Calculated properties

CdI2-type hafnium disulfide, +0.5% isotropic strain within the (0001) plane | rev-vdW-DF2 | computed energy band gap 1.00 eV; vs lab value: unstrained HfS2 (CdI2-type layered hexagonal, P-3m1): band gap = 2.01 eV (single crystal, 300 K, optical absorption)
stannite-type Cu₂CdGeTe₄, cell parameters taken from Cu₂CdSnTe₄ | HSE06 hybrid DFT | computed energy band gap 0.49 eV
silver aluminum selenide (AgAlSe₂) (space group No. 156), +0.75% [11̄00] uniaxial strain | PBE0 | computed Eg^dir 2.689 eV | strain energy Es 0.289 meV per atom | axial stress under uniaxial loading (tensile positive) 0.574 GPa; vs lab value: unstrained AgAlSe2 (I-42d): band gap = 2.55 eV
Rb₂NaCdF₆ (rubidium sodium cadmium fluoride) (space group No. 225) | r2SCAN meta-GGA | minimum optical phonon frequency ω_min at the Γ point (imaginary modes negative) 41.17 cm⁻¹